Formula & Space group & Functional & Rigidity modulus [GPa] & Tensile modulus [GPa] & Poisson ratio & ρ$_{calc}$ [g cm⁻³] & Hydrostatic bulk modulus [GPa] & Universal elastic anisotropy (A$_{U}$) & expt. \\
\hline
SrGeO3 & P21/c & r²SCAN & 32.4 & 83.6 & 0.29 & 4.67 & 61.1 & 2.3 & SrGeO3 (Pm-3m): bulk modulus 194 GPa (powder X-ray diffraction in a diamond anvil cell); SrGeO3 (triclinic, P-1): density 4.47 g/cm³ (direct density measurement) \\
CaO$_{6}$S$_{2}$ & R3 & r2SCAN+rVV10 & 6.1 & 15.8 & 0.30 & 2.23 & 11.5 & 6.7 & - \\
MgGa2 & Pbam & r²SCAN & 18.7 & 50.8 & 0.36 & 4.91 & 61.2 & 5.7 & - \\
Hf$_{4}$AgAuN$_{2}$ (hafnium silver gold nitride) & Amm2 & r²SCAN & 85.9 & 222 & 0.29 & 14 & 178 & 0.95 & - \\
CGe$_{2}$La$_{2}$Mn$_{2}$ & C2/m & r²SCAN & 55.5 & 136 & 0.22 & 6.58 & 80.3 & 0.70 & - \\
BiO$_{2}$SY & P2$_{1}$/m & r²SCAN & 34.7 & 92.0 & 0.33 & 6.54 & 86.1 & 1.8 & - \\
Nb3Ag & Cmmm & r²SCAN & 50.9 & 138 & 0.35 & 9.04 & 156 & 0.51 & - \\
Nb$_{3}$PtC (niobium platinum carbide) & Cmcm & r²SCAN & 82.0 & 220 & 0.34 & 10.6 & 233 & 0.34 & - \\
Ti5VC3 & C2/m & r²SCAN & 120 & 301 & 0.25 & 4.72 & 203 & 0.23 & - \\
ordered Ta$_{0.5}$Nb$_{0.5}$VNi & Amm2 & r²SCAN & 88.8 & 234 & 0.32 & 9.90 & 216 & 0.06 & - \\
Sr-Ag-Au compound Sr$_{2}$AgAu & P2$_{1}$/m & r²SCAN & 16.9 & 43.8 & 0.30 & 6.55 & 36.1 & 0.21 & - \\
AsSbSe$_{3}$ & P2$_{1}$/m & r2SCAN+rVV10 & 11.1 & 28.9 & 0.30 & 5.54 & 23.4 & 3.6 & - \\
Rh-In-Sn compound RhInSn & I4/mmm & r²SCAN & 45.4 & 118 & 0.30 & 8.82 & 99.1 & 0.08 & - \\
Pd-Cu-Zn compound PdCuZn$_{4}$ & C2/m & r²SCAN & 31.8 & 88.1 & 0.39 & 8.87 & 129 & 14 & - \\
La-Ni-Al compound La$_{3}$Ni$_{2}$Al$_{3}$ & Cmcm & r²SCAN & 13.7 & 37.9 & 0.38 & 5.64 & 45.9 & 5.9 & - \\
Pd-Zn compound Pd$_{3}$Zn$_{4}$ & Immm & r²SCAN & 48.2 & 131 & 0.36 & 9.90 & 150 & 3.3 & - \\
NdGaO3 & Pnma & r²SCAN & 89.8 & 232 & 0.29 & 7.52 & 185 & 0.22 & shear modulus 92.4 GPa (77 K, ultrasonic elastic constants), density 7.57 g/cm³ (orthorhombic, single crystal), bulk modulus 177 GPa (isothermal equation of state from diffraction to 8.1 GPa) \\
Y-Au-In compound Y$_{2}$AuIn & Amm2 & r²SCAN & 34.2 & 88.9 & 0.30 & 7.89 & 73.0 & 1.5 & - \\
Y-Ag-Ga compound Y$_{2}$AgGa & Fm$\bar{3}$m & r²SCAN & 35.9 & 92.6 & 0.29 & 6.29 & 72.6 & 0.07 & - \\
La-Co-Ni compound La$_{6}$Co$_{2}$Ni & P$\bar{3}$1m & r2SCAN+rVV10 & 7.3 & 19.7 & 0.35 & 6.07 & 20.6 & 2.5 & - \\
CCsN$_{7}$ & P2$_{1}$2$_{1}$2$_{1}$ & r²SCAN & 5.9 & 15.3 & 0.28 & 2.76 & 10.8 & 1.1 & - \\
Ba3AlHO4 & Pnma & r²SCAN & 36.9 & 94.5 & 0.28 & 5.39 & 71.1 & 0.17 & - \\
Rb$_{2}$K$_{2}$IrO$_{4}$ (rubidium potassium iridium oxide) & C2/m & r²SCAN & 17.4 & 43.7 & 0.26 & 4.67 & 26.2 & 1.4 & - \\
C$_{14}$H$_{32}$I$_{4}$P$_{2}$Se$_{2}$ & P$\bar{1}$ & r2SCAN+rVV10 & 5.5 & 14.0 & 0.28 & 2.44 & 10.2 & 1.1 & - \\